r2SCAN+rVV10 run on tetragonal ordered In0.5Al0.5Sb [I-42d] finished: dν/dP of the highest-wavenumber mode = 8.3 cm-1/GPa, −d ln ω_max/d ln V = 1.36, lowest mode gamma of vibrations at 50 cm-1 or higher = -0.6, K = 52 GPa
r²SCAN run on Mg2Si2AsP3 [C2] finished: dν/dP of the highest-wavenumber mode = 8.3 cm-1/GPa, −d ln ω_max/d ln V = 1.31, lowest mode gamma of vibrations at 50 cm-1 or higher = -1.3, K = 75 GPa
r²SCAN run on MgZn2-type Tc2Th finished: dν/dP of the highest-wavenumber mode = 3.6 cm-1/GPa, −d ln ω_max/d ln V = 2.38, lowest mode gamma of vibrations at 50 cm-1 or higher = -0.6, K = 169 GPa
r2SCAN+U run on Ni3B7O13I [F-43c] finished: dν/dP of the highest-wavenumber mode = 4.8 cm-1/GPa, −d ln ω_max/d ln V = 0.66, lowest mode gamma of vibrations at 50 cm-1 or higher = 0.0, K = 172 GPa
r²SCAN run on tetragonal CoRh2Sb [I4/mmm] finished: dν/dP of the highest-wavenumber mode = 3.0 cm-1/GPa, −d ln ω_max/d ln V = 2.73, lowest mode gamma of vibrations at 50 cm-1 or higher = 2.2, K = 201 GPa
r²SCAN run on hexagonal Ir3ThB2 [P6/mmm] finished: dν/dP of the highest-wavenumber mode = 5.4 cm-1/GPa, −d ln ω_max/d ln V = 2.50, lowest mode gamma of vibrations at 50 cm-1 or higher = 1.43, K = 267 GPa
r²SCAN run on hexagonal Ir3Zr5 [P6_3/mcm] finished: dν/dP of the highest-wavenumber mode = 1.7 cm-1/GPa, −d ln ω_max/d ln V = 1.00, lowest mode gamma of vibrations at 50 cm-1 or higher = 1.0, K = 167 GPa
r2SCAN+rVV10 run on monoclinic SbSe2 [C2/m] finished: dν/dP of the highest-wavenumber mode = 0.7 cm-1/GPa, −d ln ω_max/d ln V = 0.06, lowest mode gamma of vibrations at 50 cm-1 or higher = -0.2, K = 23 GPa
r2SCAN+rVV10 run on cubic Bi4Pt3La3 [I-43d] finished: dν/dP of the highest-wavenumber mode = 2.9 cm-1/GPa, −d ln ω_max/d ln V = 1.90, lowest mode gamma of vibrations at 50 cm-1 or higher = 1.4, K = 85 GPa
r2SCAN+rVV10 run on trigonal InGeSe3 [P-31m] finished: dν/dP of the highest-wavenumber mode = 3.1 cm-1/GPa, −d ln ω_max/d ln V = 0.25, lowest mode gamma of vibrations at 50 cm-1 or higher = -0.2, K = 26 GPa
r²SCAN run on trigonal Ga3Pb3Ge2SbO14 [P321] finished: dν/dP of the highest-wavenumber mode = 4.9 cm-1/GPa, −d ln ω_max/d ln V = 0.63, lowest mode gamma of vibrations at 50 cm-1 or higher = -0.7, K = 107 GPa
r²SCAN run on orthorhombic platinum silicide [Pnma] finished: dν/dP of the highest-wavenumber mode = 2.4 cm-1/GPa, −d ln ω_max/d ln V = 1.09, lowest mode gamma of vibrations at 50 cm-1 or higher = 1.0, K = 188 GPa
r2SCAN+rVV10 run on AgMgGaTe3 [Cm] finished: dν/dP of the highest-wavenumber mode = 9.7 cm-1/GPa, −d ln ω_max/d ln V = 1.60, lowest mode gamma of vibrations at 50 cm-1 or higher = -1.6, K = 44 GPa
r²SCAN run on tetragonal BeZn4S5 [I-4m2] finished: dν/dP of the highest-wavenumber mode = 6.4 cm-1/GPa, −d ln ω_max/d ln V = 0.93, lowest mode gamma of vibrations at 50 cm-1 or higher = -0.7, K = 82 GPa
r²SCAN run on monoclinic YOF (yttrium oxyfluoride) [P2_1/c] finished: dν/dP of the highest-wavenumber mode = 5.2 cm-1/GPa, −d ln ω_max/d ln V = 1.07, lowest mode gamma of vibrations at 50 cm-1 or higher = -9.2, K = 127 GPa
r²SCAN run on hexagonal Mn6HfGe6 [P6/mmm] finished: dν/dP of the highest-wavenumber mode = 4.9 cm-1/GPa, −d ln ω_max/d ln V = 1.97, lowest mode gamma of vibrations at 50 cm-1 or higher = 0.89, K = 146 GPa
r2SCAN+U run on monoclinic perovskite lanthanum vanadite finished: dν/dP of the highest-wavenumber mode = 5.8 cm-1/GPa, −d ln ω_max/d ln V = 1.51, lowest mode gamma of vibrations at 50 cm-1 or higher = -1.9, K = 177 GPa
r²SCAN run on tetragonal SmSF [P4/nmm] finished: dν/dP of the highest-wavenumber mode = 4.5 cm-1/GPa, −d ln ω_max/d ln V = 1.38, lowest mode gamma of vibrations at 50 cm-1 or higher = 1.38, K = 112 GPa
r²SCAN run on monoclinic K3SmP2O8 [P2_1/m] finished: dν/dP of the highest-wavenumber mode = 5.9 cm-1/GPa, −d ln ω_max/d ln V = 0.31, lowest mode gamma of vibrations at 50 cm-1 or higher = 0.1, K = 58 GPa
r²SCAN run on SrZrO3 [Pnma] finished: dν/dP of the highest-wavenumber mode = 5.5 cm-1/GPa, −d ln ω_max/d ln V = 1.12, lowest mode gamma of vibrations at 50 cm-1 or higher = 0.33, K = 160 GPa [measured: bulk modulus = 157 GPa (powder, quoted from McKnight et al. and Knight and Bull)]
r²SCAN run on B2 ruthenium monosilicide finished: dν/dP of the highest-wavenumber mode = 3.1 cm-1/GPa, −d ln ω_max/d ln V = 3.74, lowest mode gamma of vibrations at 50 cm-1 or higher = 3.74, K = 280 GPa
r2SCAN+rVV10 run on cubic Cs2HfI6 (cesium hafnium iodide) [Fm-3m] finished: dν/dP of the highest-wavenumber mode = 6.2 cm-1/GPa, −d ln ω_max/d ln V = 0.60, lowest mode gamma of vibrations at 50 cm-1 or higher = 0.6, K = 14 GPa
r²SCAN run on orthorhombic Th2B2C3 [Pnnm] finished: dν/dP of the highest-wavenumber mode = 3.8 cm-1/GPa, −d ln ω_max/d ln V = 0.45, lowest mode gamma of vibrations at 50 cm-1 or higher = 0.2, K = 162 GPa
r²SCAN run on Hf3TiO8 [I-42m] finished: dν/dP of the highest-wavenumber mode = 2.2 cm-1/GPa, −d ln ω_max/d ln V = 0.62, lowest mode gamma of vibrations at 50 cm-1 or higher = 0.2, K = 208 GPa